Computed values

## CsPO₂S (space group No. 2)
r2SCAN0 results
calculated band gap: 6.57 eV

## SmZn2Ge2 (space group I4/mmm)
the free ion's multiplets results
free f ion's effective moment at 300 K: 1.6 μB

## BaGaGe (space group No. 194)
DFT (r2SCAN) results
formation energy: -0.65 eV/atom

## RbBiF₆ (space group No. 132)
PBE0 results
calculated least direct gap: 6.48 eV
calculated band gap with spin-orbit coupling: 6.52 eV
density: 4.19 g/cm³
energy above competing phases: -95 meV/atom

## HfZrB₄ (space group No. 191)
DFT (r2SCAN) results
volume: 10.1 Å³/atom

## Lu₃ScO₆ (space group No. 148)
hybrid DFT (HSE06) results
formation energy: -3.69 eV/atom

## LaPtAs (space group P63/mmc)
DFT (r2SCAN) results
density: 10.05 g/cm³
cohesive energy: 5.63 eV/atom
states at Fermi level: 0.21 per eV per atom

## LuNiC₂ (space group No. 38)
DFT (r2SCAN) results
formation energy: -0.41 eV/atom

## TlNbTe₂ (space group No. 164)
DFT (r2SCAN) results
formation energy: -0.39 eV/atom

## RbAgPd₂F₆ (space group No. 31), transition: Néel
r2SCAN linear response results
Curie-Weiss temperature by linear response: -789 K
magnon bandwidth by linear response: 269 meV
magnon speed by linear response: 100.6 km/s

## Zr₄CrSi₃ (space group No. 140)
DFT (r2SCAN) results
shear modulus: 73 GPa
Young's modulus: 184 GPa

## CBr3F (space group Pnma)
r2SCAN+D4 results
calculated least direct gap: 3.62 eV

## orthorhombic LaMnO₃
DFT (r2SCAN) results
volume: 12.0 Å³/atom
experimental value: volume = 12.12 Å³/atom (diffraction)

## Cs₂PtHg (space group No. 225)
r2SCAN+rVV10 results
net magnetic moment: 0.00 μB/atom

## CsCdGaS₃ (space group No. 17)
DFT (r2SCAN) results
density: 3.82 g/cm³
energy above competing phases: 180 meV/atom

## Sr₂Ca₃N₁₀ (space group No. 139)
DFT (r2SCAN) results
volume: 13.7 Å³/atom

## Ge(SeO₃)₂ (space group No. 205)
G0W0@r2SCAN results
least direct gap by G0W0 from r2SCAN: 5.99 eV
excess of the least direct gap over the band gap by G0W0 from r2SCAN: 0.03 eV
experimental value: Ge(SeO3)2 (P21/c): band gap = 5.27 eV (powder, optical diffuse reflectance)

## KTaN₂ (space group No. 33)
r2SCAN+rVV10 results
net magnetic moment: 0.00 μB/atom

## Mg₃ZrTaN₅ (space group No. 8)
DFT (r2SCAN) results
formation energy: -1.43 eV/atom

## Cs₃Cr₂I₉ (space group No. 160)
DFT (PBE) results
volume: 44.6 Å³/atom
experimental value: Cs3Cr2I9 (P63/mmc): volume = 40.33 Å³/atom (diffraction)

## LaAu₃O₆ (space group No. 164)
hybrid DFT (HSE06) results
calculated band gap: 3.03 eV

## Fe₃(HPO₄)₂(OH)₅·2H₂O (space group No. 8)
r2SCAN+U+rVV10 results
remark: the magnetic order is undecided
largest atomic moment: 4.01 μB
magnetisation: 0.22 T
lead of parallel spins over the best other order: -73.9 meV per magnetic atom

## Ca₂LaRuO₆ (space group No. 36)
DFT (r2SCAN) results
remark: the magnetic order is undecided
net magnetic moment: 0.10 μB/atom

## BaGeCl₆ (space group No. 176)
r2SCAN+rVV10 results
calculated band gap: 2.47 eV

## BaFe2O4 (space group P6322)
r2SCAN+U fit to orders, Monte Carlo results
Néel temperature by the fit to orders: 863 K
experimental value: BaFe2O4 (orthorhombic, Cmc21): Néel temperature = 880 K

## NaLiTe (space group No. 194)
r2SCAN+rVV10 results
calculated least direct gap: 2.83 eV

## Sc7U2S10 (space group Pm)
r2SCAN+rVV10 results
net magnetic moment: 0.00 μB/atom

## Tl₂MgPdF₆ (space group No. 139)
DFT (r2SCAN) results
density: 6.97 g/cm³
energy above competing phases: 42 meV/atom
cohesive energy: 3.86 eV/atom

## CoFe₅O₈ (space group No. 12)
r2SCAN+U results
largest atomic moment: 3.95 μB
magnetisation: 0.55 T
lead of parallel spins over the best other order: -198 meV per magnetic atom

## Na3GaH6 (space group Cc)
DFT (r2SCAN) results
volume: 14.0 Å³/atom

## La2Ti2Ge2O11 (space group C2/m)
DFT (r2SCAN) results
volume: 11.6 Å³/atom

## Ra₂HgAs₂ (space group No. 72)
r2SCAN+rVV10 results
volume: 34.9 Å³/atom